DFT results

Crystal, Symmetry, Case, measured, Method, Remark, Result
Na2MoF6, P-31m, -, -, PET-OMat-S (machine-learned potential), -, volume 14.2 A^3/atom
FePt2Pd6, C2/m, -, -, PBEsol, -, net magnetization 0.55 μ_B/atom
Ga5PSb4, I-4, at 3 GPa, -, r2SCAN, -, unit-cell parameter a 9.322 Å; c lattice constant 5.903 Å; mass density 5.610 g/cc; avg. NN distance r_NN 2.476 Å; average nearest-neighbor distance at the 4-coordinate Ga site 2.558 Å
Fe7Ni, Pmmm, -2.25% biaxial strain in the (001) plane, -, LDA, -, net magnetization 2.14 μ_B/atom
TiNi2, Fd-3m, -, -, r2SCAN, -, formation energy -0.35 eV atom⁻¹
Pd2NiGa, P4/mmm, -, -, PBEsol, -, c12 152.7 GPa; c13 172.8 GPa; c33 209.6 GPa; c44 96.45 GPa; largest on-site spin moment 0.414 μB; ν_H 0.357
MoSnSSe3, Cm, -, -, rev-vdW-DF2, -, formation energy -0.39 eV atom⁻¹
Ga6AsBi5, C222, -, -, PBEsol, -, volume 30.0 A^3/atom
CrIr3Ru2, Amm2, -1.5% uniaxial strain along [010], -, rSCAN, -, computed band gap 0.00 eV
HfFe2Pd9, P4/mmm, -, -, PET-OMat-S (machine-learned potential), without LO-TO splitting, highest-frequency Γ mode without LO–TO splitting 204 cm⁻¹
LaMnRuP2, F222, -, -, SevenNet-l3i5 (machine-learned potential), -, volume 17.2 A^3/atom
rutile tungsten(IV) oxide, P42/mnm, at 3 GPa, WO2 (P21/c) at ambient pressure: volume 11.09 Å³/atom (diffraction), r2SCAN, -, volume 11.0 A^3/atom
MgCdPd4Ga2, P4/mmm, -, -, LDA, -, DOS near E_F (about ±0.2 eV) 0.399 states/eV per atom
HfPtS3Te, P3m1, +3% uniaxial strain along [0001], -, r²SCAN+rVV10, -, CBM effective mass 0.65 mₑ
hexagonal tungsten monocarbide, -, -2.4% uniaxial strain along [1-100], unstrained WC (P-6m2): volume 10.38 Å³/atom (diffraction), r²SCAN+SOC, -, volume 10.3 A^3/atom
Pd2Mn, Pnma, -, -, PBEsol, not the ground state, computed band gap 0.00 eV